First-principles data

Task: estimate the DFT (PBE) result for Si4 Ti3 Zr1 in Pm (shear strain of +1.5% between the [001] and [010] directions).
Answer: calculated band gap 0.00 eV

Task: estimate the DFT (r2SCAN) result for Al1 N1 in F$\bar{4}$3m.
Answer: shear modulus (Hill average) 134.6 GPa, Young's modulus (Hill average) 333.1 GPa, elastic constant C11 310.2 GPa, elastic constant C12 161.8 GPa and elastic constant C44 200.5 GPa
When Al1 N1 (P63mc) is measured, the shear modulus is 137 GPa (ceramic, 298 K, hot-pressed). When Al1 N1 (phase not stated) is measured, the Young's modulus is 320 GPa (ceramic, density 3.0 g/cm3).

Task: estimate the MACE-MPA-0 (machine-learned potential) result for Cd2SSe in P3m1 (+1.5% biaxial strain in the (11-20) plane).
Answer: volume 28.7 Å³/atom

Task: estimate the PBE+D3(BJ) result for pseudocubic CdIn$_2$Se$_4$ (under uniaxial strain of -1.2% in the [100] direction).
Answer: energy relative to the unstrained cell 0.293 meV/atom and uniaxial stress, positive in tension -0.269 GPa

Q: What does DFT (LDA) give for Ag4 Bi1 In1 in P$\bar{6}$m2?
A: The density of states within about 0.2 eV of the Fermi level is 0.286 states/eV per atom.

Q: What does DFT (LDA) give for Pt1 Ti4 Zn1 in C2/m?
A: The mean distance from the Ti site to its first shell of neighbours is 2.864 Å.

Q: What does PET-MAD-S 1.6 (machine-learned potential) give for Al5 As5 Ga2 P2 in R3m (remark: without LO-TO splitting)?
A: The highest zone-center phonon is 448 cm-1.

Task: estimate the PET-OMat-S+D3(BJ) (machine-learned potential) result for O2 Ti1 in P4$_2$/nmc.
Answer: volume 9.9 Å³/atom
When O2 Ti1 (P42/mnm) is measured, the volume is 10.38 Å³/atom (diffraction).

Q: What does DFT (PBE) give for Co2 Ge1 in Pnma?
A: The density of states within about 0.4 eV of the Fermi level is 1.018 states/eV per atom, the spin polarisation near the Fermi level is -30.12 % and the largest spin moment on one atom is 0.782 μB.

Task: estimate the r2SCAN+rVV10 result for Cd1 O2 Zn1 in P3m1 (remark: without LO-TO splitting).
Answer: highest zone-center phonon 558 cm-1

Q: What does PET-OMat-S (machine-learned potential) give for Ca2TiCoO6 in P4/mmm?
A: The bulk modulus is 153 GPa.

Q: What does DFT (PBEsol) give for Ca1 Mg14 Nb1 in P$\bar{6}$m2?
A: The volume is 22.7 Å³/atom.

Task: estimate the MACE-MPA-0 (machine-learned potential) result for Ag2 Cu3 Ni1 Sn2 in R3m.
Answer: volume 16.0 Å³/atom

Task: estimate the DFT (PBEsol) result for As1 Br2 Rb1 Sr2 in P$\bar{6}$m2.
Answer: volume 34.2 Å³/atom

Q: What does PBE+D3(BJ) give for As2 Pb1 Si1 in R3m ((0001) in-plane biaxial strain of +0.75%)?
A: The energy relative to the unstrained cell is 0.690 meV/atom and the mean in-plane stress, positive in tension is 0.519 GPa.

Q: What does DFT (PBEsol) give for CsYHgSe3 in Cmcm (+2% biaxial strain in the (001) plane)?
A: The hole mass (harmonic mean over directions) is 0.404 m_e, the energy relative to the unstrained cell is 3.997 meV/atom and the mean in-plane stress, positive in tension is 1.041 GPa.

Task: estimate the DFT (PBE) result for C1 V2 in P$\bar{3}$m1.
Answer: density 5.747 g/cm³, mean distance to the nearest neighbour 2.030 Å, lattice constant a 2.896 Å, lattice constant c 4.530 Å and mean distance from the V site to its 3 nearest neighbours 2.030 Å
As measured, it has a density of 5.75 g/cm³ (Mo2C type, x-ray) and a = 2.9, c = 4.587 Å (Mo2C type).

Q: What does DFT (PBE) give for TiTaAl6 in P4/mmm?
A: The density of states within about 0.2 eV of the Fermi level is 0.282 states/eV per atom.

Task: estimate the GFN1-xTB (tight binding) result for C4 Si3 Sn1 in Pmm2 (remark: doubtful).
Answer: hole mass (harmonic mean over directions) 0.847 m_e

Q: What does DFT (PBE) give for Pb2 S1 Se1 in R$\bar{3}$m?
A: The lowest optical phonon at the zone centre (negative if imaginary) is 42.14 cm⁻¹.

Q: What does PW91 give for P1 Sb1 Sc1 V1 in P6$_3$mc?
A: The formation energy is -0.81 eV/atom.

Q: What does HSE06@PBE give for N2 Si1 Zn1 in P3m1 (under uniaxial strain of +1% in the [0001] direction)?
A: The calculated band gap is 2.19 eV.

Q: What does GW (G0W0@PBE) give for Mo1 Se2 Te2 W1 in P3m1 (shear strain of +2.25% between the [11$\bar{2}$0] and [0001] directions)?
A: The calculated smallest direct gap is 1.567 eV.

Q: What does PBE+D3(BJ) give for Cu1 O3 Si1 in Pmn2$_1$ (at p = 0.5 GPa)?
A: The density of states within about 0.2 eV of the Fermi level is 0.369 states/eV per atom.

Task: estimate the r2SCAN+D3(BJ)-ATM result for Bi1 K2 O6 Ta1 in Fm$\bar{3}$m.
Answer: volume 13.4 Å³/atom

Task: estimate the DFT (PBEsol) result for Ge1 Mo2 Si3 in Aem2.
Answer: formation energy -0.49 eV/atom

Q: What does DFT (r2SCAN) give for Mo2 Pt3 in P$\bar{3}$m1?
A: The formation energy is 0.09 eV/atom.

Task: estimate the DFT (PBE) result for Al1 Ga3 N4 in P$\bar{4}$3m (+3% biaxial (110) strain at constant perpendicular cell length).
Answer: energy relative to the unstrained cell 27.85 meV/atom and mean in-plane stress, positive in tension 11.93 GPa

Q: What does PBE+D3(BJ) give for Sn3S2Se4 in Cm?
A: The calculated smallest direct gap is 0.853 eV.

Q: What does DFT (PBE) give for Li2 Mn1 O8 Ta3 in R3m?
A: The density of states within about 0.4 eV of the Fermi level is 0.288 states/eV per atom, the spin polarisation near the Fermi level is 6.33 % and the largest spin moment on one atom is 3.639 μB.

Task: estimate the DFT (PBE) result for Cd1 Pb3 Te4 in Pm$\bar{3}$m.
Answer: calculated band gap 0.00 eV

Task: estimate the DFT (PBEsol) result for Ba1 Te2 in I4/mcm ((001) in-plane biaxial strain of +1%).
Answer: volume 37.6 Å³/atom